Computed values

KAl3S2O14H6 in R-3m was studied in vdW-DF-cx, where its elastic stiffness constant C33 equals 70.7 GPa, its elastic stiffness constant C44 equals 46.1 GPa and its elastic stiffness constant C66 equals 69.6 GPa. paratellurite (tellurium(IV) oxide) was studied in AM05, where its unit-cell parameter a equals 4.893 Å and its c-axis lattice parameter equals 7.526 Å. As measured, TeO2 (P41212) has a = 4.81, c = 7.613 Å (paratellurite, tetragonal). Within SCAN, Bi2Mo3O12 in P21/c is found to have a formation energy per atom of -1.87 eV per atom. DyAs in Fm-3m was studied in r2SCAN0, where its V/N equals 24.4 A^3/atom. In experiments on DyAs (Fm-3m), the volume is 24.14 Å³/atom (diffraction). Within rVV10, tetragonal thallium indium selenide is found to have an elastic stiffness constant C33 of 72.4 GPa, an elastic stiffness constant C44 of 11.6 GPa and an elastic stiffness constant C66 of 11.1 GPa. As measured, it has a C33 of 83.54 GPa (single crystal, ultrasonic pulse-echo overlap), a C44 of 11.88 GPa (single crystal, ultrasonic pulse-echo overlap) and a C66 of 11.24 GPa (single crystal, ultrasonic pulse-echo overlap). fluorite CdF2 in Fm-3m was studied in HSE, where its formation energy per atom equals -2.32 eV per atom. In the lab, CdF2 (Fm-3m) shows a formation enthalpy of -700 kJ/mol (298 K, thermochemical tables). Within AM05, zincblende mercuric selenide is found to have a B_0 of 48 GPa. In experiments on it, the bulk modulus is 51.7 GPa (zincblende). Within r2SCAN+D4, Li2Mo2O11Se2 in Pmn21 is found to have a formation energy per atom of -1.75 eV per atom.